Simulation summary

compound; space group; case; experimental value; method; remark; result
KSb; No. 14; (010) face, 10.6-Å-thick slab; -; DFT (PBE); -; "mean distance to the nearest neighbour 3.199 Å; distance between the film's outermost nuclei 9.345 Å; shortest distance between two atoms 2.766 Å"
ordered PbSe₀.₅Te₀.₅; No. 166; -; -; DFT (PBEsol); -; "lattice constant a 4.438 Å; lattice constant c 21.68 Å"
ordered Ge₀.₅Si₂.₅N₄; No. 82; neutral missing silicon atom (site 2 of 2), supercell size: 28 atoms; -; DFT (PBEsol); -; "mean outward shift of the defect site's first shell of neighbours 0.183 Å; largest shift of a host atom 0.228 Å"
CdBe4S3Se2; R3m; (11-20) surface, 3.6 Å film; -; hybrid DFT (HSE06); -; calculated band gap 4.3 eV
ordered Sn₀.₂₅Si₀.₇₅C; No. 156; (112̄0) face, 8.0-Å-thick slab; -; MACE-MPA-0 (machine-learned potential); -; surface energy 1.7 J/m²
ordered MgSe₀.₄Te₀.₆; No. 12; -; -; CHGNet 0.3.0 (machine-learned potential); -; volume 25 Å³ per atom
InAl2N3; Cm; neutral N vacancy (site 3 of 6), 36-atom cell, from the pure elements; -; DFT-LDA; -; formation energy 4.9 eV
delafossite AgRhO₂; -; (112̄0) face, 6.2-Å-thick slab; -; DFT (PBE); -; ionization potential 4.5 eV
SnC₃Si₁₂; No. 156; -; -; PET-OMat-S (machine-learned potential); -; "transverse speed of sound in a polycrystal 4.341 km/s; elastic Debye temperature 556.6 K"
ScCu₂GaO₄; No. 164; neutral missing gallium atom, 32-atom supercell, referenced to the pure elements; -; SevenNet-0 (machine-learned potential); -; formation energy 6.0 eV
PdSeS; No. 29; -; -; DFT (PBE); doubtful: it includes the strain energy of another functional's geometry; formation energy -0.2 eV per atom
HfZrTiGeO8; Pmmm; -; -; WC; -; mean electron effective mass 0.39 electron masses
GaAlO₃; No. 161; (112̄0) face, 9.8-Å-thick slab; GaAlO3 (alloy, R-3c): band gap = 6.45 eV (film, XPS energy-loss onset); HSE06@PBE; -; calculated smallest direct gap 3.970 eV
corundum (Al₂O₃); -; aluminum-site titanium, 1 in every 16 substituted; -; mBJ; -; "net spin moment of the cell 1 μB; largest spin moment on one atom 0.897 μB"
In3Al2P3As2; Cm; -; -; PET-OMat-S (machine-learned potential); without LO-TO splitting; highest zone-center phonon frequency 406 cm⁻¹
MgZnO2; R3m; (11-20) surface, 9.8 Å film; MgZnO2 (alloy, P63mc): band gap = 4.5 eV (film); DFT-LDA; -; calculated smallest direct gap 1.790 eV
ordered Sn₀.₅Si₀.₃₇₅Ge₀.₁₂₅O₂; No. 44; neutral missing tin atom (site 3 of 4), 24-atom supercell, referenced to the pure elements; -; DFT-LDA; doubtful: it includes the strain energy of another functional's geometry; formation energy 11.9 eV
TiWO₄; No. 119; (100) face, 5.8-Å-thick slab; -; AM05; -; work function 4.1 eV
hcp Ir; -; neutral iridium self-interstitial, 36-atom supercell, referenced to the pure elements; -; DFT (r2SCAN); -; formation energy 9.7 eV
BaAlGe; No. 187; aluminum-site gallium, +2.25% biaxial strain in the (0001) plane (indexed on the ordered cell), 1 in 8; -; PET-OMat-S (machine-learned potential); -; substitution energy -0.2 eV
Ir₂NiSi₆; No. 139; -; -; PET-OMat-S (machine-learned potential); -; formation energy -0.5 eV per atom
AgAlCl4; C2/m; -; -; PET-OMat-S+D3(BJ) (machine-learned potential); without LO-TO splitting; highest zone-center phonon frequency 403 cm⁻¹
ordered Ga₀.₈Al₀.₂As; No. 44; (100) face, 4.0-Å-thick slab; -; DFT (PBE); -; ionization potential 5.2 eV
Ta2O5; Pmmn; (010) surface, 13.0 Å film; -; DFT (PBE); -; ionization potential 5.3 eV